Compound  Symmetry  System  experiment  Functional  Remark  Result
Ti2Si(332) slab  I4/mcm  -  -  LDA  -  workfunction 4.4 eV
U2Tc  Fmmm  -  -  r2SCAN+rVV10  -  shear modulus G 63 GPa; Young's modulus (Y) 171 GPa
MgRh2Ge  Fm-3m  -  -  r2SCAN+rVV10  -  K_0 189 GPa
trigonal Na3InCl6  P-31c  -  -  HSE06  -  theoretical minimum direct band gap 5.40 eV; theoretical E_g (with SOC) 5.35 eV; ρ 2.51 g/cm³; E_compound − E_competing phases -17 meV per atom
cubic CsMnF3  Pm-3m  neutral Mn vacancy  -  r2SCAN+U  -  vacancy-induced Δμ_tot 3 μ_B
PbBi2Se4  R-3m  scheme: MBD-FI, parts: layers  -  HSE06+TS (on r2SCAN+rVV10's structures)  -  E_exf (HSE06+TS) 16.0 meV Å⁻²
Ta4GaSi  P4/mcc  -  -  r²SCAN  -  equilibrium crystal shape (ECS) elongation 1; flatness of the Wulff construction 1.1; Wulff area ratio A_{hkl}/A_total for the dominant form 41 %; mean surface energy of the equilibrium morphology 2.66 J m⁻²; energy of formation for a particle 5 nanometres in size -0.131 eV atom⁻¹; sphericity (Wulff construction) 0.97
CrZr31N32  Pm-3m  -  -  r²SCAN  -  formation energy per atom -1.9 eV atom⁻¹
PbGaO(BO3)  Pnma  -  volume = 12.14 Å³/atom (299 K, diffraction)  r²SCAN  -  volume 12 Å3/atom
Hf2Ta3Si4  P41212  -  -  r²SCAN  -  volume 16 Å3/atom
NaGaGe2O6 clinopyroxene(110) slab  -  -  -  r²SCAN  -  ionization energy 8.0 eV
K2MgGeTe4(110) slab  I-42m  -  -  r²SCAN  on (110), C next to Ge, H to Te  dissociative chemisorption energy of CH4 with fragments on neighbouring sites at the r²SCAN level 1.31 eV